{"compound": "h-boron nitride", "space_group": "P63/mmc", "system": "[11-20] axis strained uniaxially by -1%", "measured": "BN (hexagonal (h-BN), P63/mmc): smallest direct gap 6.4 eV (film, 300 K, photocurrent spectroscopy)", "method": "GW (G₀W₀@PBE)", "theoretical minimum direct band gap [eV]": 5.156}